Task: estimate the LDA (VWN) result for gamma-TiAl (under uniaxial strain of +1% in the [001] direction, other dimensions fixed).
Answer: average DOS within approximately ±0.2 eV of the Fermi level 0.945 states/eV per atom and Fermi velocity averaged over the Fermi surface 3.585 10⁵ m/s

Task: estimate the HSEsol result for La$_2$Sn$_2$O$_7$ pyrochlore (uniaxial strain ∥ [110]: -1.5%).
Answer: theoretical E$_g$ 4.40 eV
When unstrained La2Sn2O7 (pyrochlore, Fd-3m) is measured, the band gap is 4.3 eV.

Task: estimate the WC result for BaHgCu$_2$P$_2$ [P$\bar{3}$m1, No. 164] (remark: doubtful: it includes the strain energy of another functional's geometry).
Answer: formation energy from the elements -0.32 eV/atom

Task: estimate the r2SCAN result for Au$_2$Bi$_3$ [P6$_3$/mmc, No. 194] (remark: without LO-TO splitting).
Answer: highest optical phonon frequency at Γ 114 cm^-1

Q: What does PBEsol give for MgHg3Se2Te2 [Cmm2] (remark: doubtful)?
A: The Im(ñ) at 589 nm is 1.350.

Task: estimate the HSE06 result for ordered Na$_{0.5}$Li$_{0.5}$NbS$_2$ [P$\bar{3}$m1, No. 164].
Answer: volume per atom 16.6 Å³/atom

Q: What does RS-DDH give for CH$_8$N$_4$O$_4$Te [P$\bar{1}$, No. 2] (under biaxial strain of +2% in the (100) plane, other dimensions fixed)?
A: The theoretical E$_g$ is 6.28 eV.

Q: What does HSE06 give for a 2D sheet of VCl$_3$ (remark: doubtful: this k-mesh is coarse for a metal)?
A: The electron affinity is 5.22 eV.

Q: What does r2SCAN0 give for PdNiF$_6$ [R$\bar{3}$, No. 148] (up-down-up-down spin configuration)?
A: The net magnetic moment μ is 0.00 μB per atom.
Experimentally, PdNiF6 (LiSbF6 type, R-3) has a saturation moment per atom of 0.177 μB (4.2 K, magnetization vs 1/H).

Q: What does rMS-RPBEl give for TaNb$_2$Mo$_3$ [P2/m, No. 10] (under biaxial strain of -1.5% in the (001) plane, other dimensions fixed)?
A: The average DOS within approximately ±0.2 eV of the Fermi level is 0.614 states/eV per atom.

Q: What does r2SCAN+D3(BJ) give for CrS2 [Fmm2]?
A: The E$_{onset}$ (α = 10 μm⁻¹) is 1.135 eV, the optical reflectivity at a wavelength of 589 nm is 46.57 %, the refractive index at 589 nm is 4.441, the Im(ñ) at 589 nm is 1.908, the refractive index at 193 nm is 0.819 and the Im(ñ) at 193 nm is 1.840.

Q: What does SCAN give for wolframite-type ScTaO$_4$?
A: The theoretical lowest direct bandgap is 4.592 eV.

Task: estimate the PBEsol result for ZrTe [P-6m2] (+1.2% uniaxial strain along [11-20]).
Answer: volume per atom 23.5 Å³/atom
When unstrained ZrTe (P-6m2) is measured, the volume is 23.68 Å³/atom (diffraction).

Task: estimate the MACE-MPA-0+D3(BJ) (machine-learned potential) result for LiIrS2 [P-3m1].
Answer: volume per atom 15.5 Å³/atom

Q: What does PBEsol give for SrFeRuO6 [P312] (remark: doubtful)?
A: The largest single-site spin moment (m$_{max}$) is 1.700 Bohr magnetons.

Q: What does BEEF-vdW give for ZnTi$_2$O$_4$ [Fd$\bar{3}$m, No. 227] (remark: doubtful: the cells may be in different spin or electronic states, so their differences needn't come from the stated change)?
A: The volume per atom is 11.2 Å³/atom.